Calculated properties

Calculations on Zr3TiFe8 (R3m) with PBE yield an average volume per atom of 14.1 Å3/atom.
With PBE, we obtain for MgZn4O5 (Cm) (+2% biaxial strain in the (100) plane) an average volume per atom of 12.6 Å3/atom.
Calculations on ScInAlN3 (P3m1) (+1% biaxial strain in the (0001) plane) with WC yield an average volume per atom of 10.9 Å3/atom.
Calculations on NbWS4 (Cm) (-2.4% biaxial strain in the (100) plane) with PBE+D3(BJ) yield an average volume per atom of 17.1 Å3/atom.
Calculations on Li2MgMnPd4 (R-3m) (-2.4% biaxial strain in the (0001) plane) with PBEsol yield an average volume per atom of 13.5 Å3/atom.
With PET-OMAD-S (machine-learned potential), we obtain for AgCu2Al6 (P2/m) an average volume per atom of 16.9 Å3/atom.
Calculations on SnGeSi2O8 (P3) (+0.8% biaxial strain in the (0001) plane) with r2SCAN yield an average volume per atom of 18.0 Å3/atom.
With PET-OMat-S (machine-learned potential), we obtain for CaWO3 (Pm-3m) (at 4 GPa) an average volume per atom of 13.2 Å3/atom.
With PBE+U, we obtain for Sr2RuFeO6 (I4/mmm) an average volume per atom of 12.4 Å3/atom.
With r2SCAN, we obtain for ScTiO3 (R3m) an average volume per atom of 12.0 Å3/atom.
Calculations on InSb (P4/mmm) with r2SCAN yield an average volume per atom of 28.8 Å3/atom. Experiment gives InSb (F-43m) a volume of 33.98 Å³/atom (diffraction).
With PBEsol, we obtain for BaCaF2Cl2 (R3m) an average volume per atom of 23.5 Å3/atom.